Simulation summary

L10 CoPt (space group P4/mmm), 1 + 1 superlattice / WC / net magnetic moment μ 1.2 Bohr magnetons per atom [experimental value: CoPt (P4/mmm): net moment = 1.2 μB/atom]